Computed values

- PbHg4SeTe4 (space group R3m): GAM enthalpy of formation -0.07 eV/atom
- Sc2MoC2 (space group C2/c): MACE-MPA-0 (machine-learned potential) arithmetic mean of the Voigt and Reuss shear moduli 84.42 GPa, Hill-averaged Young's modulus 212.6 GPa, Voigt-Reuss-Hill Poisson ratio ν_VRH 0.259, polycrystalline longitudinal sound velocity 7.169 km/s, transverse elastic wave velocity in the polycrystal 4.088 km/s, Debye temperature from elastic constants 564.0 K
- RhAsSe (space group P213), +1.5% biaxial strain in the (111) plane, other dimensions held: r²SCAN lowest Γ-point phonon frequency excluding acoustic modes (imaginary reported as negative) 125.1 cm-1, average electronic part of the relative permittivity 19.40, direction-averaged n(0) 4.404
- In4P2AsSb (space group I-4): r²SCAN C13 45.24 GPa, C33 83.68 GPa, C44 39.47 GPa, Voigt-Reuss-Hill Poisson ratio ν_VRH 0.282, calculated Vickers hardness (empirical relation) 4.477 GPa, polycrystalline longitudinal sound velocity 4.326 km/s
- CdBe7S5Se3 (space group P3m1), +0.5% biaxial strain in the (0001) plane: HSE computed direct band gap 3.052 eV
- CaSnAs2O8 (space group C2/m): r²SCAN computed direct band gap 3.271 eV
- LiK2BiF6 (space group R-3): r²SCAN enthalpy of formation -2.85 eV/atom
- Na2AlGaSe4 (space group I-42m): HSE (remark: doubtful: it includes the strain energy of another functional's geometry) E_mix (ref. NaAlSe2 and NaGaSe2, both I4/mcm) 0.888 meV per atom
- SrV2PdSe8 (space group P-3): GGA-PBEsol C33 58.86 GPa, C44 18.45 GPa, Voigt-Reuss-Hill Poisson ratio ν_VRH 0.346, polycrystalline longitudinal sound velocity 3.366 km/s, transverse elastic wave velocity in the polycrystal 1.633 km/s, Debye temperature from elastic constants 190.2 K
- Y4Ti4Sn3Ge (space group I4mm): HSE (remark: doubtful) enthalpy of formation -0.71 eV/atom
- Nb4Co4Ga2BiSb (space group I-4): MACE-MPA-0 (machine-learned potential) enthalpy of formation -0.21 eV/atom
- HfW2C2 (space group C2/m): GGA-PBEsol unit-cell edge length a 5.337 angstrom, unit cell dimension b 3.078 angstrom, lattice parameter c 7.612 angstrom, theoretical density 15.59 g/cm3, ⟨dNN⟩ 2.147 angstrom, average bond length from Hf to its 6 closest atoms 2.273 angstrom
- AsTaO4 (space group I4_1/a): HISS lowest Γ-point phonon frequency excluding acoustic modes (imaginary reported as negative) -222.1 cm-1
- Nb2MoAu2 (space group I4/mmm): MACE-MPA-0 (machine-learned potential) mean atomic volume 17.4 Å³/atom
- TiAg5 (space group P4/mmm): GGA-PBEsol enthalpy of formation 0.02 eV/atom
- VPt2S5Se (space group P3m1): rVV10 lowest Γ-point phonon frequency excluding acoustic modes (imaginary reported as negative) 28.48 cm-1
- germanium diselenide (space group I4/mcm): HSE lowest Γ-point phonon frequency excluding acoustic modes (imaginary reported as negative) -97.47 cm-1
- Nb3Co2Al3 (space group P-62m): GGA-PBEsol density of states within about 0.2 eV of the Fermi energy 0.715 states/eV per atom, electron spin polarization in an energy window around EF 0.81 %, arithmetic mean of the Voigt and Reuss shear moduli 77.21 GPa, Hill-averaged Young's modulus 201.0 GPa, C11 269.1 GPa, C12 109.5 GPa
- RuAl3 (space group Pm-3n): r²SCAN mean atomic volume 14.4 Å³/atom
- RbZn2BO3Cl2 (space group R32), at 1.5 GPa: r²SCAN ΔV/V0 -4.995 %
- Mo3C (space group Immm): r²SCAN+rVV10 computed electronic band gap 0.00 eV
- Sr4SbBiO (space group I4mm): r²SCAN-L electron band mass 0.25 m0
- HfAg2 (space group P4/nmm): GGA-PBEsol mean atomic volume 18.3 Å³/atom
- ScSi2NbO8 (space group I-4m2): GGA-PBEsol lowest Γ-point phonon frequency excluding acoustic modes (imaginary reported as negative) 128.9 cm-1, average electronic part of the relative permittivity 4.703, average κL at 300 K 14.79 W m⁻¹ K⁻¹, in-plane (⊥ c) lattice thermal conductivity at 300 K 14.10 W m⁻¹ K⁻¹, phonon thermal conductivity along the c-axis at 300 K 16.18 W m⁻¹ K⁻¹, average lattice thermal conductivity of the isotopically pure crystal at 300 K 14.82 W m⁻¹ K⁻¹
- Cs2CaCd2S4 (space group C2/m), on the lattice of Cs2CaCd2Se4: r²SCAN lowest Γ-point phonon frequency excluding acoustic modes (imaginary reported as negative) 27.82 cm-1, average electronic part of the relative permittivity 4.039, direction-averaged n(0) 2.010
- AuCu3 (space group I4/mmm): HSE density of states within about 0.2 eV of the Fermi energy 0.221 states/eV per atom, average Fermi velocity 13.27 10⁵ m/s
- chalcopyrite AgTlSe2: r²SCAN+SOC mean atomic volume 29.1 Å³/atom; vs experimental value: AgTlSe2 (P-31m): volume 28.01 Å³/atom (diffraction)
- CsNa2As (space group Fm-3m): r²SCAN enthalpy of formation -0.41 eV/atom
- BaMgOS (space group P63mc), on the lattice of BaCdOS: GGA-PBEsol static dielectric constant ε0 10.7
- LiSeSbS (space group Pm), on the lattice of LiSeAsS: WC density of states within about 0.2 eV of the Fermi energy 0.021 states/eV per atom
- LaY3Sb2Se2 (space group Pm): PET-OMAD-S (machine-learned potential) lowest Γ-point phonon frequency excluding acoustic modes (imaginary reported as negative) 56.76 cm-1
- Mg3Cu2ZnO6 (space group Pm): r²SCAN+rVV10 density of states within about 0.4 eV of the Fermi energy 0.139 states/eV per atom, electron spin polarization in an energy window around EF 13.27 %